r2SCAN predicts that Cu3As2O8 (No. 2) (uniaxial strain ∥ [100]: -0.75%) (remark: not the ground state) has a largest spin moment on one atom of 0.724 μB, an energy relative to the unstrained cell of 0.189 meV/atom and a uniaxial stress, positive in tension of -0.664 GPa.
PBEsol gives Co3Sn2 (P4/mmm) (on the lattice of Co3Ga2) (remark: doubtful) a density of states within about 0.2 eV of the Fermi level of 1.002 states/eV per atom and a spin polarisation near the Fermi level of -21.59 %.
LDA gives Mg4Sn3GeAs8 (No. 1) a mean electron mass of 0.06 m_e.
HSE06 gives NbCo3NiAg (No. 160) (at 4 GPa) (remark: doubtful) a volume of 13.0 Å³/atom.
PBEsol predicts that PbSn4Te5 (No. 166) has an energy of formation of -0.31 eV/atom.
HSE06 gives CaGeS2O8 (R-3m) a computed smallest direct gap of 5.275 eV.
PET-OMAD-S (machine-learned potential) gives HgCd3Se2Te2 (No. 160) an energy of formation of -0.38 eV/atom.
LDA predicts that Y7In2Se3 (C2/m) (+3% biaxial strain in the (001) plane) (remark: doubtful: the average over energy may be far from the value at the Fermi level itself, and can even change the other way) has a density of states within about 0.4 eV of the Fermi level of 0.883 states/eV per atom.
MACE-MPA-0 (machine-learned potential) predicts that Cr2Ir2C (R-3m) has a volume of 11.6 Å³/atom.
HSE06 gives SrCaSn2O6 (P4/mmm) a density of 5.814 g/cm³, a mean distance to the nearest neighbour of 2.185 Å, a lattice constant a of 5.711 Å, a lattice constant c of 4.037 Å and a mean distance from the Sr site to its 12 nearest neighbours of 2.865 Å.
revTPSS gives TiPdGe (Pnma) a volume of 15.2 Å³/atom. When TiPdGe (P-62m) is measured, the volume is 15.52 Å³/atom (293 K, diffraction).
HSE06+D3(BJ) gives C14H8N2 (P21) (at 3 GPa) (remark: doubtful: the cell isn't fully relaxed) a volume of 8.8 Å³/atom. In the lab, C14H8N2 (P21) at ambient pressure shows a volume of 10.79 Å³/atom (173 K, diffraction).